Benchmark for black P (Cmce)

### Thermal expansion at 300 K
| source | value | notes |
|---|---|---|
| r2SCAN+rVV10 | 7.3 10⁻⁶/K | calculated |
| expt. | 8.47 10⁻⁶/K | A17 orthorhombic, 298 to 750 K, synchrotron powder XRD |

### Cohesive energy
| source | value | notes |
|---|---|---|
| r2SCAN+rVV10 | 3.55 eV/atom | calculated |
| expt. | 3.43 eV per atom | black phosphorus |

### Density
| source | value | notes |
|---|---|---|
| r2SCAN+rVV10 | 2.61 g/cm³ | calculated |
| r2SCAN+D3(BJ) | 2.647 g/cm³ | calculated |
| expt. | 2.69 g/cm³ | black, orthorhombic, 295 K |
| expt. | 2.708 g/cm³ | black, 293 K |
| expt. | 2.7 g/cm³ | black phosphorus, approximate |